SevenNet-0 (machine-learned potential) predicts that Ni2Cu2Al3In (I4mm) (remark: doubtful: it relaxed to a cell whose proportions differ from the given one's by over 8%) has a formation energy per atom of -0.34 eV/atom.
DFT-PBE gives YScTa2Ga4As4 (C222) a calculated band gap Eg of 0.00 eV.
HSEsol gives In3PAs2(110) surface (C2221, #20) (5.7 Å slab) an electron affinity (EA) of 3.44 eV.
PBE+D3(BJ) predicts that In4Te2SeS (Pm, #6) has a reciprocal of the direction-averaged inverse hole effective mass of 0.190 m_e.
DFT-PBE predicts that PtNiSi (P3m1, #156) has an electronic DOS in a window of about ±0.2 eV centered on the Fermi energy of 0.395 states/eV per atom, a Voigt–Reuss–Hill shear modulus of 58.09 GPa, an E_Hill of 156.1 GPa, an elastic tensor component C11 of 285.4 GPa, an elastic tensor component C12 of 152.5 GPa and an elastic tensor component C13 of 129.1 GPa.
vdW-DF-C09 predicts that a (001) slab of MgHg2 (≈14-Å-thick layer with the outermost Hg substituted by Ag, indices in the ordered crystal's lattice basis) has a vacuum work function of 3.91 eV.
DFT-PBEsol predicts that Ge3Sn2SiN8 (Pm) has a D_calc of 5.326 g/cc, an average nearest-neighbor distance ⟨dNN⟩ of 1.845 Å, an a of 8.115 Å, a length of lattice vector b of 3.166 Å, a length of lattice vector c of 8.143 Å and a β angle of the conventional unit cell of 117.4 deg.
DFT-PBEsol gives YMn2GeC (Cmcm, #63) a formation energy per atom of -0.48 eV/atom.
r²SCAN+rVV10 predicts that a neutral W-on-Mo antisite (site 2 of 3) in WMo3Se2Te6 (Pm, #6) (24-atom simulation cell) has a mean outward displacement of first-shell atoms from the defect site of -0.001 Å and a max. displacement of host atoms of 0.008 Å.
DFT (r2SCAN) gives NaLiH4N2 (Fdd2, #43) an average high-frequency dielectric constant of 2.546 and a directionally averaged long-wavelength refractive index of 1.596.
MACE-MPA-0 (machine-learned potential) predicts that the (110) facet of orthorhombic tridymite (SiO2) (C2221, #20) (4.4 Å slab) has a specific surface energy of 0.57 J/m2. When SiO2 (phase not stated) is measured, the mean surface energy is 0.287 J/m² (surface free energy in vacuo).
DFT-PBE gives chalcopyrite CdSnAs2(110) surface (I-42d, #122) (4.3 Å slab) a specific surface energy of 0.38 J/m2.
PET-OMat-S (machine-learned potential) gives a neutral Ni vacancy in Al3FeCo2Ni2 (I4mm) (32-atom cell, from the pure elements) a formation energy of 1.34 eV.
MACE-MPA-0 (machine-learned potential) gives CuAu3(111) surface (Pm-3m, #221) (4.6 Å slab) a specific surface energy of 0.72 J/m2.
DFT-PBEsol predicts that delta-WN(11-20) surface (P-6m2, #187) (14.2 Å slab) has a calculated band gap Eg of 0.00 eV.
PET-OMAD-S (machine-learned potential) gives hexagonal close-packed Ru an average volume per atom of 13.3 Å³ per atom. Measurements on it find a volume of 13.57 Å³/atom (diffraction).
PET-OMat-S (machine-learned potential) predicts that W5Mo2 (C2/m, #12) has a lowest zone-center optical phonon frequency (negative if imaginary) of 142.6 cm-1.
PET-OMat-S (machine-learned potential) gives FeCo2Zn (P4/mmm) a formation energy per atom of -0.05 eV/atom.
DFT-PBEsol gives a (001) film of NiGe (about 12 Å thick, with Al for the outermost Ge) a vacuum work function of 4.00 eV.
optB88-vdW gives Sc4AlInN6(010) surface (Pmmn, #59) (9.4 Å slab) (remark: doubtful: it includes the strain energy of another functional's geometry) a specific surface energy of 2.71 J/m2.
PBEsol+D3 gives ZnI2O6 (P3) a calculated band gap Eg of 2.83 eV. Experimentally, ZnI2O6 (P21) has a band gap of 3.9 eV (powder, optical absorption edge).
r²SCAN+rVV10 gives the (110) surface of Co (Fm-3m) (7.5 Å film) (remark: doubtful: it includes the strain energy of another functional's geometry) a specific surface energy of 3.08 J/m2. Experimentally, Co (Fm-3m) has a mean surface energy of 2.282 J/m² (high temperature, near melting point).
DFT-PBE predicts that TiO2(001) surface (Pnma, #62) (9.0 Å slab) has an electron affinity (EA) of 4.08 eV. In experiments on TiO2 (phase not stated), the electron affinity is 4.2 eV (approximate, solar cell photoanode).
MACE-MPA-0 (machine-learned potential) gives Fe2Ni(10-11) surface (P-3m1, #164) (7.9 Å slab) a specific surface energy of 2.42 J/m2.